Computed values

Formula & Space group & System & measured & Functional & Remark & Result \\
\hline
CrHfC$_2$ (chromium hafnium carbide) & R$\bar{3}$m & - & - & SevenNet-0 (machine-learned potential) & - & lowest optical phonon frequency at Γ (imaginary shown as negative) 120.8 cm-1 \\
Cd$_2$I$_3$Cl & R$\bar{3}$m & +1.6% biaxial strain parallel to (0001) & - & PBEsol+D3(BJ) & - & CBM effective mass 0.46 m0 \\
YAlSe$_3$ (yttrium aluminum selenide) & R3c & - & - & PBE & - & mass density 4.744 g/cm³; ⟨d$_{NN}$⟩ 2.613 Å; lattice parameter a 6.913 Å; lattice parameter c 17.90 Å; mean distance between the yttrium site and the 6 closest atoms 2.857 Å \\
InTe & Fm-3m & - & a = 6.154 Å; InTe (I4/mcm): density 6.29 g/cm³ (298 K) & PBE & - & mass density 6.480 g/cm³; ⟨d$_{NN}$⟩ 3.143 Å; lattice parameter a 6.287 Å; mean distance between the indium site and the 6 closest atoms 3.143 Å \\
Cs$_2$PbSnBr$_6$ (cesium lead tin bromide) & Fm$\bar{3}$m & uniaxially strained by +1.6% along [001] & - & PBEsol & - & CBM effective mass 0.15 m0 \\
inverse perovskite lithium barium fluoride & - & - & band gap 9.8 eV & rev-vdW-DF2 & - & theoretical energy band gap 6.6 eV \\
Pt8In2Te & P4/mmm & -3% biaxial strain in the (001) plane & - & PBEsol & - & cell volume per atom 17 Å3/atom \\
hexagonal tantalum diboride & - & - & volume 8.93 Å³/atom (diffraction) & PBE & - & cell volume per atom 9 Å3/atom \\
Ge$_4$C & I$\bar{4}$m2 & - & - & PET-MAD-S 1.6 (machine-learned potential) & - & lowest optical phonon frequency at Γ (imaginary shown as negative) 63.09 cm-1 \\
LaYAlGaO$_6$ & R3 & - & - & PBE & doubtful & harmonic average of the effective mass of holes over crystal directions 1.714 m0 \\
HfZr$_3$Se$_8$ (hafnium zirconium selenide) & P$\bar{4}$3m & - & - & GFN1-xTB (tight binding) & - & cell volume per atom 24 Å3/atom \\
CsKAgInCl6 & P4/nmm & - & - & HSE06@PBE & - & theoretical energy band gap 2.2 eV \\